DFT results

According to HSE06, RbPbCl₃ (rubidium lead trichloride) (space group Cmcm, no. 63) has a calculated VBM–CBM gap of 4.1 eV. According to r2SCAN, lanthanum silver titanium oxide (LaAgTiO₄) (space group P4/nmm, no. 129) has a calculated VBM–CBM gap of 1.9 eV. According to DD-r²SCANH with spin-orbit coupling, copper titanium oxide (Cu₂Ti₂O₅) (space group C2/m, no. 12) has a calculated VBM–CBM gap of 2.4 eV. According to DD-r²SCANH, B₂O₃ (boric oxide) (space group C2, no. 5) has a calculated VBM–CBM gap of 12.8 eV. In the lab, B2O3 (α, hexagonal, P3121) shows a band gap of 9.0 eV. At the an optimally tuned hybrid with spin-orbit coupling level, vacancy-ordered double perovskite rubidium hexabromostannate(IV) shows a calculated VBM–CBM gap of 3.3 eV. At the DD-r²SCANH with spin-orbit coupling level, Li₂MgSiSe₄ (space group I4̄, no. 82) shows a calculated VBM–CBM gap of 4.6 eV. At the r²SCAN+rVV10 level, PON (space group C2) shows a calculated VBM–CBM gap of 5.8 eV. At the HSE06 level, ilmenite-type sodium niobium oxide (space group R3̄, no. 148) shows a calculated VBM–CBM gap of 5.7 eV. In experiments on NaNbO3 (Pbcm), the band gap is 3.48 eV. According to PBE, CaTa₂O₆ (calcium metatantalate) (space group Pmc2₁, no. 26) has a calculated VBM–CBM gap of 3.0 eV. Experimentally, CaTa2O6 (phase not stated) has a band gap of 4.0 eV. According to HSE06+D3, AgI (silver(I) iodide) (space group Fm3̄m, no. 225) has a calculated VBM–CBM gap of 1.6 eV. In experiments on AgI (phase not stated), the band gap is 2.8 eV (direct). At the r2SCAN level, the Sc-Mn-Co compound ScMnCo₄ (space group Cmmm, no. 65) shows a calculated VBM–CBM gap of 0.0 eV. At the r²SCAN+rVV10 level, SnS (tin(II) sulfide) (space group Cmc2₁, no. 36) shows a calculated VBM–CBM gap of 1.1 eV. Experiment gives SnS (herzenbergite, Pnma) a band gap of 1.1 eV (indirect). According to DD-r²SCANH with spin-orbit coupling, Li₂SnTeO₆ (space group Pnn2, no. 34) has a calculated VBM–CBM gap of 5.7 eV. Measurements on it find a band gap of 4.0 eV. At the r²SCAN+rVV10 level, cesium rubidium yttrium bromide (CsRb₂YBr₆) (space group P2₁, no. 4) shows a calculated VBM–CBM gap of 5.0 eV. According to r2SCAN, the Rb-Hg-Sn compound Rb₂HgSn (space group Cmcm, no. 63) has a calculated VBM–CBM gap of 0.4 eV. According to r2SCAN, TcSi2 (space group I4/mmm) has a calculated VBM–CBM gap of 0.0 eV.